First-principles data

- In4CuO7 (C2/m), at 8 GPa: HSE12s atomic volume 11 Å3/atom
- Ag2MgMnO4 (P2/m), (001) plane strained biaxially by -2.25%: MACE-MPA-0 (machine-learned potential) atomic volume 12 Å3/atom
- Cl2HgNO3Rb (P63/mmc): SG4 (remark: doubtful: it relaxed to a cell whose proportions differ from the given one's by over 8%) atomic volume 22 Å3/atom
- Hg5MgS2Te4 (P3m1): TM atomic volume 31 Å3/atom
- FeNiPt2 (P4/mmm), (001) plane strained biaxially by -1.5%: PBEsol atomic volume 13 Å3/atom
- CoHf3Ni2Si3 (P3m1): MACE-MPA-0 (machine-learned potential) atomic volume 16 Å3/atom
- AgCuF8Ti (P3m1): MACE-MPA-0 (machine-learned potential) atomic volume 14 Å3/atom
- GaIr4Sc5 (P4/mmm): PET-OMat-S (machine-learned potential) atomic volume 17 Å3/atom
- PtS2 (R-3m), at 4 GPa: HSE06+D3 atomic volume 20 Å3/atom; vs expt.: PtS2 (P-3m1) at ambient pressure: volume 18.26 Å³/atom (diffraction)
- Cu5InZn4 (P4/mmm), uniaxial [110] strain of -1.6%: PBEsol atomic volume 13 Å3/atom
- Al2CoNbNi2 (Pmma): HSE06 atomic volume 12 Å3/atom
- beta-beryllium oxide, (100) plane strained biaxially by +2%: Tersoff (force field) atomic volume 8 Å3/atom; vs expt.: unstrained BeO (P42/mnm): volume 6.97 Å³/atom (diffraction)
- Ba3Mn2O9Sc (P-3m1): r2SCAN (remark: not the ground state) atomic volume 13 Å3/atom
- O4PdTc (P21/c), (001) plane strained biaxially by -1.5%: r2SCAN atomic volume 11 Å3/atom
- Ta2MoWSi2C6 (Cm): HSE06 atomic volume 12 Å3/atom
- HfPtS6Ti (Cm): rVV10 atomic volume 21 Å3/atom
- GeSi7 (P-4m2): SevenNet-0 (machine-learned potential) atomic volume 21 Å3/atom
- CsSnBiBr6 (P312): PET-OMat-S (machine-learned potential) atomic volume 46 Å3/atom
- K2O4PTl (Imm2), (001) plane strained biaxially by +0.75%: PBEsol atomic volume 17 Å3/atom
- Al5Mo (R-3c): HSE06 atomic volume 15 Å3/atom; vs expt.: volume 15.47 Å³/atom (diffraction)
- C4H8N10S8 (P-1): r2SCAN+D4 atomic volume 14 Å3/atom
- rhombohedral graphite (carbon), uniaxial [1-100] strain of +1.2%: GFN1-xTB (tight binding) atomic volume 9 Å3/atom; vs expt.: unstrained C (R-3m): volume 8.74 Å³/atom (diffraction)
- AgCu3 (I4/mmm): AM05 atomic volume 13 Å3/atom
- Cd2Te7Zn5 (R3m), (0001) plane strained biaxially by +1%: PET-OMAD-S (machine-learned potential) atomic volume 30 Å3/atom
- BaCl4Sr (P4/mmm), (110) plane strained biaxially by +1.6%: r2SCAN atomic volume 31 Å3/atom
- MgCd4S2Se3 (R3m): r2SCAN atomic volume 27 Å3/atom
- PbSe2Zn (I-42d): PBEsol atomic volume 26 Å3/atom
- NiLi8 (I4/mmm): r2SCAN atomic volume 17 Å3/atom
- PdTa (P4/nmm), uniaxial [100] strain of +1%: r2SCAN atomic volume 16 Å3/atom
- Al4As3In2P3 (P3m1): PET-OMAD-S (machine-learned potential) atomic volume 23 Å3/atom
- Ge6MoTi2 (C222), (001) plane strained biaxially by -0.5%: PBEsol atomic volume 15 Å3/atom
- UGeS (I4/mmm): PBEsol atomic volume 19 Å3/atom; vs expt.: UGeS (P4/nmm): volume 20.11 Å³/atom (diffraction)